Y3AlO6 (#146), pressurized to 12 GPa; PBEsol (remark: without LO-TO splitting); highest zone-center phonon 718 cm⁻¹
CS2 (Pnma), at 1 GPa; MACE-MPA-0+D3(BJ) (machine-learned potential) (remark: doubtful: it relaxed to a cell whose proportions differ from the given one's by over 8%; without LO-TO splitting); highest zone-center phonon 1540 cm⁻¹; vs experimental value: CS2 (Cmce) at ambient pressure: highest zone-centre phonon = 1530 cm⁻¹ (ATR infrared)
BeHg2Te2Se (#8); r2SCAN (remark: without LO-TO splitting); highest zone-center phonon 472 cm⁻¹
CBrAs (#160); LDA (remark: without LO-TO splitting); highest zone-center phonon 1259 cm⁻¹
Pt4Cd3Al (#139); SevenNet-0 (machine-learned potential) (remark: without LO-TO splitting); highest zone-center phonon 234 cm⁻¹
InB5PSb5 (P3m1); PET-OMat-S (machine-learned potential) (remark: without LO-TO splitting); highest zone-center phonon 728 cm⁻¹
Hg4Zn2SeTe5 (#8); Stillinger-Weber (force field) (remark: without LO-TO splitting); highest zone-center phonon 286 cm⁻¹
MnAu5Ag2 (#139); PBEsol (remark: without LO-TO splitting); highest zone-center phonon 174 cm⁻¹
LaGa2 (#191), [1-100] axis strained uniaxially by +1%; SG4 (remark: without LO-TO splitting); highest zone-center phonon 246 cm⁻¹
Ba2Ni3P3 (#71); MACE-MPA-0 (machine-learned potential) (remark: without LO-TO splitting); highest zone-center phonon 520 cm⁻¹
Ag5Cu3 (#107); EAM (force field) (remark: without LO-TO splitting); highest zone-center phonon 212 cm⁻¹
Ga2AlPAs2 (#156); GFN1-xTB (tight binding) (remark: without LO-TO splitting); highest zone-center phonon 361 cm⁻¹
LaPd2Al2 (#129), (001)-plane biaxial strain: +0.5%; PBEsol (remark: without LO-TO splitting); highest zone-center phonon 307 cm⁻¹
BaAu2SiSe4 (#23); MACE-MPA-0 (machine-learned potential) (remark: without LO-TO splitting); highest zone-center phonon 347 cm⁻¹
KLiTlP (R3m); PET-OMAD-S (machine-learned potential) (remark: without LO-TO splitting); highest zone-center phonon 404 cm⁻¹
WRh2 (#139); MACE-MPA-0 (machine-learned potential) (remark: without LO-TO splitting); highest zone-center phonon 211 cm⁻¹
ScGaAlN3 (#156); MACE-MPA-0+D3(BJ) (machine-learned potential) (remark: without LO-TO splitting); highest zone-center phonon 689 cm⁻¹
AlBiTe (Pnma); PET-OMat-S (machine-learned potential) (remark: doubtful: it relaxed to a cell whose proportions differ from the given one's by over 8%; without LO-TO splitting); highest zone-center phonon 312 cm⁻¹
LaCoNb2O7Br (#123); PET-OMat-S (machine-learned potential) (remark: without LO-TO splitting); highest zone-center phonon 945 cm⁻¹
MgTlAlTe4 (I-4); LDA (remark: without LO-TO splitting); highest zone-center phonon 328 cm⁻¹
In2GeS4 (I-4m2); PET-OMat-S (machine-learned potential) (remark: without LO-TO splitting); highest zone-center phonon 301 cm⁻¹
CeNiAlSn3 (#63); MACE-MPA-0 (machine-learned potential) (remark: without LO-TO splitting); highest zone-center phonon 281 cm⁻¹
Sr3CoBi2O9 (#164); PBEsol (remark: without LO-TO splitting); highest zone-center phonon 593 cm⁻¹
Pt4Co4Ge (#139); LDA (remark: without LO-TO splitting); highest zone-center phonon 255 cm⁻¹